DFT results

Crystal	Space group	Case	observed	Functional	Remark	Result
Fe₃Mg₃As₄	P4̄3m	-	-	PBEsol	not the ground state	lowest zone-centre optic mode frequency (negative when imaginary) 81.77 1/cm
HfCdCu₂O₄	P4mm	-	-	PBE+U	-	mean density of states in a window of roughly ±0.2 eV centred on EF 0.195 states/eV per atom
ordered KCl₀.₈I₀.₂	R3̄m	at 1 GPa	-	LAK	-	theoretical VBM–CBM gap 4.1 eV
Y2TeSe	R-3m	-	-	PBE	doubtful	⟨vF⟩ 4.688 10⁵ m/s
MgV2O6	C2/m	-	-	WC	-	hole effective mass (harmonic mean over directions) 3.131 m₀
Ni₅Fe₂Co₃	P4/mmm	-	-	WC	-	mean density of states in a window of roughly ±0.2 eV centred on EF 1.363 states/eV per atom; near-EF spin polarization -78.87 %; maximum spin magnetic moment on a single atom 2.806 μB
fcc yttrium trihydride	-	+2.4% biaxial strain in the (001) plane	unstrained YH3 (P-3c1): volume = 9.57 Å³/atom (diffraction)	r²SCAN	-	V/N 9 Å³ per atom
Nb₂C (diniobium carbide)	P3̄m1	-1% biaxial strain in the (0001) plane	-	PBEsol	-	V/N 14 Å³ per atom
PdCs₂C₂	P3̄m1	-	highest zone-centre phonon = 1841 cm⁻¹ (powder, Raman)	PBE+rVV10L	without LO-TO splitting	maximum zone-center phonon frequency (no LO-TO splitting) 1815 1/cm
Sn4C3Ge	Pmm2	-	-	rev-vdW-DF2	-	E_form 0.8 eV atom⁻¹
PbIn₃	Cmmm	on the lattice of In3Ga	-	PET-OMAD-S (machine-learned potential)	doubtful: it relaxed to a cell whose proportions differ from the given one's by over 8%	lowest zone-centre optic mode frequency (negative when imaginary) 48.92 1/cm
Ta₇ZrC₈	P2/m	at 7.5 GPa	-	WC	-	mean density of states in a window of roughly ±0.4 eV centred on EF 0.310 states/eV per atom
Cd5S4Se	Cm	+1% biaxial strain in the (010) plane	-	r²SCAN	-	unit-cell parameter a 14.06 Å; lattice constant b 4.154 Å; unit cell dimension c 10.38 Å; density 4.845 g/cc; average nearest-neighbor distance 2.567 Å; shortest Se nearest-neighbour distance 2.645 Å
ZrTi3O8	P2/m	-3% biaxial strain in the (010) plane	-	SevenNet-l3i5+D3(BJ) (machine-learned potential)	-	V/N 11 Å³ per atom
Sb2Te3	-	sheet	-	PBEsol+D3	-	ionization energy 5.0 eV
HfSnSSe3	P3m1	-	-	r2SCAN+D3(BJ)	-	hole effective mass (harmonic mean over directions) 0.297 m₀